First-principles data

Compound  Symmetry  System  expt.  Theory  Remark  Result
zinc-blende SiGe  F-43m  uniaxial strain ε = +2.25% along [110]  Si0.5Ge0.5 (diamond-type random alloy, Fd-3m): highest zone-centre phonon = 490 cm⁻¹ (film, 300 K, Raman scattering)  SevenNet-l3i5 (machine-learned potential)  without LO-TO splitting  highest zone-center phonon 337 cm-1
ZnReNb2  P4/mmm  -  -  HSEsol  -  elastic constant C13 190.9 GPa; elastic constant C33 206.6 GPa; elastic constant C44 113.2 GPa; Poisson's ratio (Hill average) 0.338; longitudinal speed of sound in a polycrystal 5.223 km/s; transverse speed of sound in a polycrystal 2.586 km/s
Nb3Ta  Cmcm  -  -  DFT (r2SCAN)  -  density of states within about 0.2 eV of the Fermi level 1.426 states/eV per atom
Mg2Pt5Cu  I4/mmm  -  -  PET-OMAD-S (machine-learned potential)  without LO-TO splitting  highest zone-center phonon 298 cm-1
Au2BaP4  Fddd  +2% biaxial (010) strain at constant perpendicular cell length  -  DFT-PBEsol  -  energy relative to the unstrained cell 5.849 meV/atom; mean in-plane stress, positive in tension 2.024 GPa
Ga2InZr  I-4m2  -  -  DFT (r2SCAN)  -  density of states within about 0.2 eV of the Fermi level 0.262 states/eV per atom; mean Fermi velocity 8.101 10⁵ m/s; Drude plasma energy (mean over directions) 5.078 eV; Drude plasma energy (in the basal plane) 5.228 eV; Drude plasma energy (along c) 4.762 eV; resistivity times mean free path, ρλ (mean over directions) 16.57 10⁻¹⁶ Ω m²
CoK2F2Br2  C2/m  +1% isotropic strain within the (001) plane  -  hybrid DFT (HSE06)  -  longest distance from F to its first shell of neighbours 1.925 Å; strain normal to the (001) plane -0.848 %
CdI2-type SiS2  -  uniaxial strain ε = +2.25% along [11-20]  unstrained SiS2 (I-42d): volume = 21.34 Å³/atom (diffraction)  optB88-vdW  -  volume 19.1 Å³/atom
Pb4SSeTe2  R-3m  -  -  hybrid DFT (HSE06)  -  computed band gap 1.00 eV
GeSn6C  P3m1  -  -  HSE03  -  computed band gap 0.00 eV
AgAu5  Cmmm  uniaxial strain ∥ [010]: +1%, transverse dimensions constant  -  EAM (force field)  -  lowest optical phonon at the zone centre (negative if imaginary) 67.90 cm⁻¹
ZnBeSe2  I-42d  -  -  DFT (r2SCAN)  -  mean lattice thermal conductivity at 300 K 16.85 W/(m K); lattice thermal conductivity across the c axis at 300 K 16.84 W/(m K); mean lattice thermal conductivity at 300 K with a single isotope of each element 18.09 W/(m K)
TiNi5P  P4/mmm  -  -  HISS  -  lowest optical phonon at the zone centre (negative if imaginary) 156.5 cm⁻¹
L21 SnPd2Hf  -  -  a = 6.527 Å (cubic MnCu2Al-type full Heusler, 300 K, powder XRD)  DFT (r2SCAN)  -  lattice constant a 6.560 Å; density 12.00 g/cm³; mean distance to the nearest neighbour 2.840 Å
Cu3Rh2Ba  P6/mmm  -  -  DFT-PBEsol  -  computed band gap 0.00 eV
AlIrS  Pmn21  -  -  PET-OMat-S (machine-learned potential)  -  shear modulus (Hill average) 74.41 GPa; Young's modulus (Hill average) 188.3 GPa; Poisson's ratio (Hill average) 0.265; longitudinal speed of sound in a polycrystal 5.253 km/s; transverse speed of sound in a polycrystal 2.969 km/s; elastic Debye temperature 386.4 K